Calculated properties

rhombohedral Sc4Pt2AgZn(11-20) surface (No. 166) (9.3 Å thick film) was studied in hybrid DFT (HSE06), where its theoretical band gap equals 0.00 eV. Within hybrid DFT (HSE06), tetragonal MgAg2SiS4(100) surface (No. 121) (8.2 Å thick film) is found to have a theoretical band gap of 1.56 eV. hexagonal YbAgBi (No. 186) was studied in DFT (PBEsol), where its theoretical band gap equals 0.00 eV. Within hybrid DFT (HSE06), rhombohedral Ti3Mo3Al2(10-10) surface (No. 155) (8.1 Å thick film) is found to have a theoretical band gap of 0.00 eV. The (100) surface of Y5PtSe4 (I4/mmm) (4.0 Å film) was studied in hybrid DFT (HSE06), where its theoretical band gap equals 0.00 eV. Within hybrid DFT (HSE06), orthorhombic Sc5BiTe4 (No. 71) is found to have a theoretical band gap of 0.00 eV. Within HSE06@PBE, SiGe (P-6m2) is found to have a theoretical band gap of 0.88 eV. Experiment gives Si0.5Ge0.5 (alloy, amorphous) an optical gap of 1.45 eV (film, hydrogenated a-Si,Ge:H, about 50 at.% Ge, glow discharge, Tauc plot). Within HISS, tetragonal SrAu4ZnIn(100) surface (No. 119) (10.6 Å thick film) is found to have a theoretical band gap of 0.00 eV. monoclinic MgMoO4 (No. 15) was studied in HSE06+D3, where its theoretical band gap equals 4.67 eV. As measured, MgMoO4 (C2/m) has an optical gap of 4.97 eV (the energy at which the edge's Urbach tails converge, from 100 to 500 K, by optical absorption, on a single crystal). Within hybrid DFT (HSE06), the (010) surface of CsBr3 (Pnma) (13.1 Å film) is found to have a theoretical band gap of 3.46 eV. The (100) surface of LaCoSb2 (P4/nmm) (10.9 Å film) was studied in HISS, where its theoretical band gap equals 0.00 eV. tetragonal WIr5Al4 (No. 123) was studied in SG4, where its theoretical band gap equals 0.00 eV.